Simulation summary

formula  space group  case  experiment  functional  remark  result
CaIMgSb  -  freestanding sheet, bilayer, 0° twist, I atop Sb  -  r²SCAN+D3(BJ)  -  ionization potential (IP) 5.44 eV
Au5Pt  P4/mmm, #123  -  -  r²SCAN  -  DOS near E_F (about ±0.4 eV) 0.359 states/eV per atom
Fe2GeMn2Sc4Si3  Pm, #6  superlattice with a 2 + 2 repeat  -  PBEsol  -  atomic volume 14.8 Å3/atom
ScNi  Pm-3m  -  formation enthalpy -89.4 kJ/mol (powder, direct synthesis calorimetry)  OFR2  doubtful: it includes the strain energy of another functional's geometry  enthalpy of formation -0.49 eV per atom
Cu3FeSe4  P-43m, #215  -  -  SevenNet-l3i5 (machine-learned potential)  -  Voigt–Reuss–Hill shear modulus 11.22 GPa; Hill-averaged Young's modulus 30.30 GPa; c11 49.52 GPa; c12 26.01 GPa; c44 10.87 GPa; ν_VRH 0.351
Br2F2KRb  Cmmm, #65  superlattice with a 1 + 1 repeat  -  PBEsol  -  orientationally averaged effective hole mass (harmonic average) 2.123 m₀
CdPd2Pt2Sc2Zn  P-4m2, #115  superlattice with a 2 + 2 repeat  -  BEEF-vdW  -  DOS near E_F (about ±0.4 eV) 0.508 states/eV per atom
Fe2MoPt4W  P4/mmm, #123  superlattice with a 2 + 2 repeat  -  HISS  -  calculated bandgap energy 0.00 eV
Au2Ga  Pnma, #62  -  Au2Ga (Cmc21): volume 16.81 Å³/atom (diffraction)  r²SCAN  doubtful: the cells may differ in a second way, such as a distortion that only some of them made, so their differences needn't come from the stated change  atomic volume 17.6 Å3/atom
Nb3Zn  Pm-3n, #223  -  -  SevenNet-0 (machine-learned potential)  -  atomic volume 17.3 Å3/atom
NiPdSi  P4/nmm, #129  -  -  HSE06  -  calculated bandgap energy 0.00 eV
FeMnNi4Pt2  P-4m2, #115  superlattice with a 1 + 1 repeat  -  OFR2  -  calculated bandgap energy 0.00 eV